Simulation summary

orthorhombic ZnSiN2, +0.5% uniaxial strain along [100] by r2SCAN+rVV10 → computed VBM–CBM gap 3.84 eV
hafnium titanium aluminum nitride (HfTi3AlN3) in P-3m1, +2.4% uniaxial strain along [0001] by LDA → computed VBM–CBM gap 0.00 eV
rock-salt LiCl in Fm-3m, at 4.5 GPa by PBE0 → computed VBM–CBM gap 9.24 eV; vs experiment: LiCl (rock salt, Fm-3m) at ambient pressure: band gap 9.4 eV (mostly low-temperature values)
GeSn3O4, sheet by HSE06@PBE → computed VBM–CBM gap 3.41 eV
titanium tin selenide (TiSnSe) in P3m1 by WC → computed VBM–CBM gap 0.00 eV
magnesium zinc sulfide (MgZn2S3) in P3m1, +3% biaxial strain in the (0001) plane, other dimensions held by PBE0 → computed VBM–CBM gap 4.13 eV
pyrite-type ZnS2 by r2SCAN → computed VBM–CBM gap 1.82 eV; vs experiment: band gap 2.7 eV
magnesium cadmium zinc oxide (Mg2CdZnO4) in Pmm2 by PBE0 → computed VBM–CBM gap 3.60 eV
SnGe2Si3N8 in Pm, at 10 GPa by HSE06@PBE → computed VBM–CBM gap 4.16 eV
Ti2Sn in P63/mmc, +0.5% biaxial strain in the (0001) plane by PBEsol → computed VBM–CBM gap 0.00 eV
pyrochlore Y2Mn2O7 by SCAN → computed VBM–CBM gap 2.18 eV
NbAg in Cmmm by WC → computed VBM–CBM gap 0.00 eV
ordered Ga1.5Al0.5O3 in Cm, -1% biaxial strain in the (001) plane by HSE06@PBE → computed VBM–CBM gap 4.59 eV; vs experiment: Ga1.5Al0.5O3 (alloy, monoclinic beta, C2/m): band gap 5.15 eV (film, XPS energy loss onset)
ordered W0.5Mo0.5Se2 in P-6m2 by HSE06@PBE → computed VBM–CBM gap 1.32 eV; vs experiment: W0.5Mo0.5Se2 (monolayer, P63/mmc): optical gap 1.65 eV (monolayer, 12 K, photoluminescence)
indium gallium aluminum nitride (InGa2Al2N5) in R3m by rSCAN → computed VBM–CBM gap 1.37 eV
gallium aluminum phosphide (GaAl2P3) in Cmc21, Cmc21 order with 44% unlike pairs by HSE06@PBE → computed VBM–CBM gap 2.47 eV
WMoS3Se in P3m1, +2% biaxial strain in the (0001) plane, other dimensions held by GFN1-xTB (tight binding) → computed VBM–CBM gap 0.32 eV
lead zinc selenide (PbZnSe2) in P3m1 by HSE06@PBE → computed VBM–CBM gap 1.07 eV
sodium scandium bismuth antimonide (NaScBi2Sb2) in Amm2 by vdW-DF-cx → computed VBM–CBM gap 0.00 eV
Ba3O2Se in I4/mmm by HSE06@PBE → computed VBM–CBM gap 2.71 eV
yttrium indium nitride (YIn2N3) in P-3m1, on the lattice of YSc2N3 by r2SCAN → computed VBM–CBM gap 1.74 eV
ordered Mg0.5Zn0.5 in P63/mmc, +2% biaxial strain in the (0001) plane, other dimensions held by LDA → computed VBM–CBM gap 0.00 eV; vs experiment: unstrained Mg0.5Zn0.5 (oP4 (AuCd type), Pmma): band gap 0 eV (a metal, no gap)
aluminum arsenide (AlAs), +1% biaxial strain in the (111) plane by PBE → computed VBM–CBM gap 1.44 eV; vs experiment: unstrained AlAs (F-43m): band gap 2.16 eV (298 K)
β′-AuZn, +1.5% shear strain between [001] and [110] by AM05 → computed VBM–CBM gap 0.00 eV; vs experiment: unstrained AuZn (CsCl type, Pm-3m): band gap 0 eV (a metal, no gap)